Within GW (G0W0 from PBE), CuPt-ordered GaP₀.₅As₀.₅ (+1.5% biaxial strain in the (11-20) plane) is found to have a calculated band gap of 1.6 eV. Measurements on unstrained GaP0.5As0.5 (alloy, F-43m) find a band gap of 2.0 eV (300 K). Within DFT-PBE, Ta₂AlGe (No. 71) is found to have a calculated band gap of 0.0 eV. Within HSE06@PBE, ordered Ge₀.₂₅Si₀.₇₅O₂ (No. 65) is found to have a calculated band gap of 5.9 eV. MnRu2Ge (Fm-3m) was studied in DFT (r2SCAN) (remark: not the ground state), where its calculated band gap equals 0.0 eV. Within DFT-PBEsol, In₂Al₂As₃Bi (No. 160) is found to have a calculated band gap of 0.0 eV. Within DFT (LDA), Pd₆Ge₂Si (No. 189) (+1.2% biaxial strain in the (0001) plane) is found to have a calculated band gap of 0.0 eV. Within PBE+D3, ordered AlP₀.₅As₀.₂₅Sb₀.₂₅ (No. 25) (+1% uniaxial strain along [010]) is found to have a calculated band gap of 0.6 eV. Within B3LYP, K₂MgPtF₆ (No. 139) (at 5 GPa) is found to have a calculated band gap of 4.1 eV. ordered Mg₀.₂₅Cd₀.₂₅Zn₀.₅O (No. 156) was studied in PBE0@PBE, where its calculated band gap equals 2.8 eV. Ag3Cu3Al2 (Pmm2) was studied in PBE+SOC, where its calculated band gap equals 0.0 eV. Within PBE+D3(BJ)+SOC, ordered Ga₀.₅Al₀.₅Sb (No. 160) (remark: doubtful: the gap is so narrow that the bands may be crossed or inverted) is found to have a calculated band gap of 0.0 eV. Within GW (G0W0 from PBE), Ga3AlP4 (Amm2) is found to have a calculated band gap of 2.2 eV. PbS (Fm-3m) (on the lattice of PbSe) was studied in LDA (VWN), where its calculated band gap equals 0.6 eV. In experiments on unstrained PbS (Fm-3m), the band gap is 0.42 eV (300 K). Within HSE06@PBE, ordered In₀.₇₅Ga₀.₂₅Se (No. 156) (+0.5% biaxial strain in the (11-20) plane) is found to have a calculated band gap of 1.0 eV. GaBNP (No. 187) was studied in HSE06@PBE, where its calculated band gap equals 1.5 eV. A nanosheet of PbMnCl₂I₂ was studied in HSE03, where its calculated band gap equals 3.5 eV. Within HSE06@PBE, ordered WS₁.₅Se₀.₅ (No. 156) (+3% uniaxial strain along [11-20]) is found to have a calculated band gap of 1.3 eV. Within DFT-PBE, NaY2Zn8In (Pmm2) is found to have a calculated band gap of 0.0 eV. Within HSEsol, ordered Sc₀.₁₂₅In₀.₅Al₀.₃₇₅N (No. 6) is found to have a calculated band gap of 2.1 eV. Within GW (G0W0 from PBE), rutile germania (No. 136) is found to have a calculated band gap of 3.7 eV. In the lab, it shows a band gap of 4.68 eV (rutile). Bi₂OSCl₂ (No. 115) was studied in HSE03, where its calculated band gap equals 1.9 eV. PbZnSSe (P3m1) was studied in HSE06@PBE, where its calculated band gap equals 1.4 eV. NaMnAs (No. 129) (+1.2% biaxial strain in the (110) plane) was studied in TASK, where its calculated band gap equals 1.4 eV. Mn2SSe (R-3m) was studied in DFT (r2SCAN), where its calculated band gap equals 1.5 eV. Within revPBE, lithium manganese(III) oxide (LiMnO₂) (No. 13) is found to have a calculated band gap of 1.4 eV. SrPd2As2 (I4/mmm) (+1% biaxial strain in the (001) plane) was studied in revTPSS, where its calculated band gap equals 0.0 eV. As measured, unstrained SrPd2As2 (I4/mmm) has a band gap of 0 eV (a metal, no gap). moschelite (mercury(I) iodide) (+1.5% uniaxial strain along [100]) was studied in HSE06@PBE, where its calculated band gap equals 2.2 eV. Experiment gives HgI (I4/mmm) a band gap of 2.37 eV (at 300 K, by optical absorption, on a single crystal). KGe₃P₃ (No. 26) (+2.4% biaxial strain in the (001) plane) was studied in DFT (LDA), where its calculated band gap equals 0.9 eV. ordered LiTa₀.₅Nb₀.₅O₃ (No. 5) (+0.5% uniaxial strain along [001]) was studied in DFT-PBE, where its calculated band gap equals 3.8 eV. Within HSE06@PBE, monoclinic zirconium dioxide (at 12 GPa) is found to have a calculated band gap of 6.2 eV. In the lab, ZrO2 (monoclinic, P21/c) at ambient pressure shows a band gap of 5.83 eV (direct). ZrSi5N8 (I-4) (+1.5% biaxial strain in the (001) plane, other dimensions held) was studied in HSE06@PBE, where its calculated band gap equals 4.7 eV. Within r²SCAN+rVV10, Zn2PBr (R3m) (+1% biaxial strain in the (0001) plane) is found to have a calculated band gap of 0.3 eV.